With HSE06, we obtain for rocksalt MgSe (-3% uniaxial strain along [111], other dimensions held) a lowest optical phonon frequency at Γ (imaginary shown as negative) of 199.5 cm⁻¹.

With r2SCAN, we obtain for YCuS₂ (P-42₁m, no. 113) a lattice parameter a of 6.247 angstrom, a c-axis lattice parameter of 4.205 angstrom, a calculated density of 4.383 g/cm^3 and a mean nearest-neighbour (NN) spacing of 2.495 angstrom.

With LDA, we obtain for TlCu3S2 (C2/m) a cell volume per atom of 16.5 Å³ per atom.

Calculations on Mo₂RuAl (P4mm, no. 99) (on the lattice of Mo2RuCu) with HSE06 yield a theoretical VBM–CBM gap of 0.00 eV.

Calculations on cristobalite-like BPO₄ with HSE06 yield a theoretical VBM–CBM gap of 9.48 eV.

With HSE06, we obtain for ScVO₄ (P2/c, no. 13) (-0.8% uniaxial strain along [010]) a theoretical VBM–CBM gap of 3.37 eV. Experimentally, unstrained ScVO4 (I41/amd) has an optical gap of 3.49 eV (77 K, lowest band of the luminescence excitation spectrum).

With r2SCAN+rVV10, we obtain for MoRu₂Ni (P-6m2, no. 187) (at 6 GPa) a DOS near E_F (about ±0.2 eV) of 1.212 states/eV per atom and a ⟨v_F⟩ of 3.335 10⁵ m/s.

Calculations on SrZnSeO₅ (C2/c, no. 15) with HISS yield a theoretical minimum direct band gap of 3.987 eV and a harmonic mean of the directional hole effective masses of 1.921 m0.